DFT results

M'-LuTaO4 by r2SCAN meta-GGA → atomic volume 12.0 Å³ per atom [experiment: volume = 11.92 Å³/atom (diffraction)]
wurtzite MgTe, +2% biaxial strain parallel to (11-20) by DFT (PBEsol) → atomic volume 34.1 Å³ per atom [experiment: unstrained MgTe (P63mc): volume = 32.42 Å³/atom (diffraction)]
SnSSe [P3m1], P3m1 order with 10% unlike pairs by r²SCAN+D3(BJ) → atomic volume 24.6 Å³ per atom
InAgO [Pma2], -0.8% uniaxial strain parallel to [010] by rev-vdW-DF2 → atomic volume 19.1 Å³ per atom
DyTaO4 [P2/c] by CHGNet 0.3.0 (machine-learned potential) (remark: not the ground state) → atomic volume 12.6 Å³ per atom [experiment: volume = 12.36 Å³/atom (diffraction)]
H2CdGeO4 [Pm] by MACE-MPA-0 (machine-learned potential) → atomic volume 9.4 Å³ per atom
SnWO5 [I4mm] by PET-OMAD-S (machine-learned potential) → atomic volume 18.6 Å³ per atom
TaVO5 [Pm] by DFT (PBE) → atomic volume 12.9 Å³ per atom [experiment: TaVO5 (Pnma): volume = 16.19 Å³/atom (diffraction)]
CoNiGe2 [Pmc2_1], -1% biaxial strain parallel to (100) by r2SCAN meta-GGA → atomic volume 13.0 Å³ per atom
PbPtF6 [R-3m] by DFT (PBEsol) → atomic volume 13.5 Å³ per atom
C14 YOs2 [P63/mmc] by r2SCAN meta-GGA → atomic volume 17.9 Å³ per atom
Mg14InSb [P-6m2] by MACE-MPA-0 (machine-learned potential) → atomic volume 22.9 Å³ per atom